Simulation summary

When Mn2Co3Tl [Cmmm] (on the lattice of Mn2Co3Al) is calculated with DFT-PBEsol, the lowest zone-centre optic mode frequency (negative when imaginary) is 91.54 cm^-1.

We ran DFT (LDA) on In<sub>5</sub>N<sub>3</sub>As<sub>2</sub> [R-3m] and found that its near-Fermi-level density of states (DOS, window half-width ≈ 0.2 eV) is 0.274 states/eV per atom.

We ran DFT-PBEsol on the magnesium copper phosphide MgCuP [F-43m] (remark: doubtful) and found that its electron effective mass is 0.10 m_e.

When In<sub>3</sub>BP<sub>4</sub> [R3m] is calculated with DFT-r2SCAN (remark: without LO-TO splitting), the maximum zone-center phonon frequency (no LO-TO splitting) is 716 cm^-1.

We ran PET-OMAD-S+D3(BJ) (machine-learned potential) on Ga<sub>8</sub>SbP<sub>7</sub> [F-43m] and found that its formation energy referenced to the F-43m phases of GaP and GaSb is 32.05 meV per atom.

When L12 FePd<sub>3</sub> [Pm-3m] (+3% biaxial strain in the (110) plane) is calculated with MEAM (force field), the average volume per atom is 14.7 Å³ per atom.

When MgO [P42/mnm] is calculated with SCAN+rVV10, the average volume per atom is 12.2 Å³ per atom. Measurements on MgO (Fm-3m) find a volume of 9.28 Å³/atom (77 K, diffraction).

We ran r2SCAN+SOC on Nb<sub>2</sub>CuCS<sub>2</sub> [P3m1] (-1.5% biaxial strain in the (11-20) plane) and found that its calculated bandgap is 0.00 eV.

When Ba2LaRuO6 [P-1] (under biaxial strain of +1% in the (100) plane, other dimensions fixed) is calculated with TASK (remark: not the ground state), the magnetic moment is 0.30 μB/atom.

We ran DFT-r2SCAN on Cs<sub>4</sub>Ag<sub>2</sub>CuAuTe<sub>4</sub> [Imm2] and found that its formation energy is -0.75 eV per atom.

We ran TM on the Ti-V-W compound TiV<sub>4</sub>W [F-43m] (+1% biaxial strain in the (001) plane) and found that its average volume per atom is 14.4 Å³ per atom.

We ran PET-OMat-S (machine-learned potential) on the V-W-Rh-Pt compound VWRhPt [Pmmm] and found that its formation energy is -0.35 eV per atom.

We ran DFT-HSE06 on gadolinium oxyfluoride [P4/nmm] (remark: without LO-TO splitting) and found that its maximum zone-center phonon frequency (no LO-TO splitting) is 535 cm^-1.

When FrKI2 [R-3m] is calculated with AM05, the average volume per atom is 53.8 Å³ per atom.

When the tantalum molybdenum nitride TaMo<sub>2</sub>N<sub>3</sub> [R32] is calculated with HSE12s, the longitudinal sound speed in the polycrystalline material is 7.765 km s⁻¹, the polycrystalline transverse sound velocity is 4.375 km s⁻¹ and the Debye temperature derived from elastic moduli is 671.2 K.

We ran DFT-r2SCAN on TiSiC<sub>2</sub> [P3m1] (-2% uniaxial strain along [0001]) and found that its E<sub>strained</sub> − E<sub>unstrained</sub> is 2.372 meV per atom and its σ<sub>uniaxial</sub> (tensile > 0) is -3.101 GPa.

We ran DFT-r2SCAN on the lithium calcium silver bromide LiCa<sub>2</sub>AgBr<sub>6</sub> [R3] (remark: without LO-TO splitting) and found that its maximum zone-center phonon frequency (no LO-TO splitting) is 228 cm^-1.

We ran DFT-HSE06 on Sn2C9Si [P3m1] and found that its calculated bandgap is 0.00 eV.

When MoPtS<sub>2</sub>Te<sub>2</sub> [P3m1] is calculated with MVS, the near-Fermi-level density of states (DOS, window half-width ≈ 0.2 eV) is 0.507 states/eV per atom, the spin polarization P close to the Fermi level is 63.42 % and the largest local magnetic moment (spin contribution) is 2.233 Bohr magnetons.

When the yttrium ruthenium silicide Y<sub>2</sub>RuSi [P4/mmm] (on the lattice of Y2RuAl) is calculated with OFR2, the near-Fermi-level density of states (DOS, window half-width ≈ 0.2 eV) is 0.480 states/eV per atom and the average Fermi velocity is 5.490 10⁵ m/s.

We ran HSE06+D3(BJ) on In<sub>2</sub>Se<sub>5</sub>S [P1] (+1% uniaxial strain along [001]) and found that its lowest zone-centre optic mode frequency (negative when imaginary) is 38.39 cm^-1.

When the Mg-Ni-Ag compound Mg<sub>2</sub>NiAg [Fm-3m] is calculated with DFT-r2SCAN, the average volume per atom is 15.9 Å³ per atom.

We ran HSE06@PBE on hexagonal Li3P [P63/mmc] (at 12 GPa) and found that its calculated E<sub>g</sub>^dir is 2.777 eV.

When the Zr-Rh-Pd-Au compound ZrRhPdAu [Pmmm] (+1.6% uniaxial strain along [010]) is calculated with DFT-PBEsol (remark: without LO-TO splitting), the maximum zone-center phonon frequency (no LO-TO splitting) is 198 cm^-1.